HSE06+D3 run on 1T-nickel ditelluride (space group P-3m1) (remark: D3 may have made this false) finished: Θ_D = 268 K
SCAN run on BaAg2SnS4 (space group I222) finished: lattice constant a = 6.830 Å, lattice parameter b = 7.222 Å, c lattice constant = 8.204 Å [measured: a = 6.854, b = 7.127, c = 8.117 Å (diffraction, on the paper's own axes)]
PBEsol+U run on jamesonite FePb4Sb6S14, on the r2SCAN+D4 structure (remark: on the structure from r²SCAN+D4) finished: high-frequency relative permittivity = 12.5
hybrid DFT (HSE06) run on C15 Fe2Lu (space group Fd-3m) finished: ΔH_f = 0.04 eV atom⁻¹
LAK run on gadolinia (space group Ia-3) finished: volume = 16.2 Å³ per atom [measured: volume 15.80 Å³/atom (293 K, diffraction)]
DFT-LDA run on CaWO4 (space group I41/a) finished: ΔH_f = -2.96 eV atom⁻¹ [measured: formation enthalpy -387 kcal/mol (298 K)]
SCAN run on Bi2Hg3S2Cl8 (space group C2/m) finished: volume = 27.0 Å³ per atom [measured: volume 26.40 Å³/atom (293 K, diffraction)]
HSEsol run on cubic nickel disulfide finished: volume = 15.1 Å³ per atom [measured: volume 15.32 Å³/atom (295 K, diffraction)]